Simulation summary

1. monoclinic Hf2TiNbN4 (P2/m): DFT-PBE density of states within about 0.4 eV of the Fermi energy 0.388 states/eV per atom
2. Al2AsSb (R3m), (11-20) surface, 12.6 Å film: PET-OMAD-S (machine-learned potential) γ_surf 0.61 J/m^2
3. MgCdS2 (P3m1), Se substituting for S (next to 1 Cd and 3 Mg), 1 in 18: DFT-r2SCAN computed largest eigenvalue gap in the neighborhood of the Fermi level 2.467 eV, computed energy gap between occupied and unoccupied states 2.467 eV
4. NaCl-type LiI, (001) face, 14.8 Å thick: DFT (LDA) (remark: doubtful: it includes the strain energy of another functional's geometry) γ_surf 0.19 J/m^2
5. chalcopyrite CuInS2 (I-42d), (110) face, 3.9 Å thick: revPBE γ_surf 0.29 J/m^2
6. dolomite-type MgB2SnO6, silicon dopant on a boron site (SiB), doped with 25% silicon: WC computed largest eigenvalue gap in the neighborhood of the Fermi level 2.083 eV, computed energy gap between occupied and unoccupied states 0.000 eV
7. orthorhombic SiP (Cmc21): DFT-HSE06 computed energy band gap 1.82 eV [experiment: band gap = 1.71 eV]
8. monoclinic ordered In0.75Ga0.25P0.5As0.5 (Cm), (010) face, 10.4 Å thick: DFT-PBEsol average nearest-neighbor distance ⟨dNN⟩ 2.467 Å, film thickness measured between the outermost atomic centers 9.016 Å, shortest interatomic distance d_min 2.320 Å
9. trigonal K3SO2 (P3): rSCAN direction-averaged hole mass mh (harmonic mean) 3.174 mₑ
10. hexagonal Na6SbBi (P-6m2), (11-20) face, 10.9 Å thick: DFT-PBE ionisation energy 3.41 eV
11. orthorhombic ordered Zr0.5Ti0.5Si (Pmn21): DFT-PBEsol (remark: without LO-TO splitting) highest-frequency Γ mode without LO–TO splitting 434 1/cm
12. monoclinic PbCd5Se3S2Te (Cm): DFT-PBE electron effective mass m* 0.26 mₑ
13. zinc-blende AlN, iron dopant on an aluminum site (FeAl), 1 out of 27: DFT-PBEsol total magnetization of the cell 5 μB, maximum site-projected spin moment 3.578 μB
14. orthorhombic ordered Ta0.5Nb0.5As0.5P0.5 (Imm2), (100) face, 10.1 Å thick: DFT-PBEsol average nearest-neighbor distance ⟨dNN⟩ 2.487 Å, film thickness measured between the outermost atomic centers 8.718 Å, shortest interatomic distance d_min 2.360 Å
15. Zn2SnGeO6 (C2/m): HSE06@PBE computed energy band gap 3.31 eV
16. trigonal Pb3S2Se (P-3m1), neutral sulfur-on-selenium antisite (SSe), supercell of 36 atoms: DFT-PBEsol average outward relaxation of the first-neighbor shell around the defect -0.061 Å, largest displacement of a host atom 0.061 Å
17. ScAlN2 (R3m), (11-20) surface, 9.7 Å film: HSEsol computed lowest direct band-gap energy E_dir 3.155 eV
18. 3R-AgInO2, (11-20) face, 6.6 Å thick: DFT-PBEsol computed energy band gap 0.55 eV [experiment: AgInO2 (R-3m): optical gap = 2.1 eV (from a Tauc plot, at an unstated temperature, by diffuse reflectance, on a powder)]
19. rhombohedral Zn2HfGeO6 (R3): DFT-PBE direction-averaged hole mass mh (harmonic mean) 3.490 mₑ
20. tetragonal ZrO2 (P42/nmc), (100) face, 3.6 Å thick: DFT-r2SCAN γ_surf 1.04 J/m^2 [experiment: ZrO2 (tetragonal, P42/nmc): mean surface energy = 0.9 J/m² (nanostructure, surface enthalpy, nanocrystalline samples, area from XRD crystallite size, oxide melt solution calorimetry)]
21. tetragonal K5SrCaP3 (I-4m2): MACE-MPA-0+D3(BJ) (machine-learned potential) volume 30.3 Å3/atom
22. rhombohedral ScGeSbTe4 (R3m), nanosheet, 1 monolayer: LDA+SOC (remark: doubtful) electron affinity χ 4.80 eV
23. monoclinic ordered Sn0.5Si3.5GeC3 (Pm), iron dopant on a silicon site (FeSi) (site 6 of 7), doped with 14.3% iron: WC density of states within about 0.4 eV of the Fermi energy 0.204 states/eV per atom, spin polarization near the Fermi level -26.96 %
24. trigonal ordered In0.75Ga0.25N (P3m1), neutral indium-on-gallium antisite (InGa) (site 2 of 2), 48-atom simulation cell, with respect to the elemental phases: DFT-PBE (remark: doubtful: it includes the strain energy of another functional's geometry) E_form 0.94 eV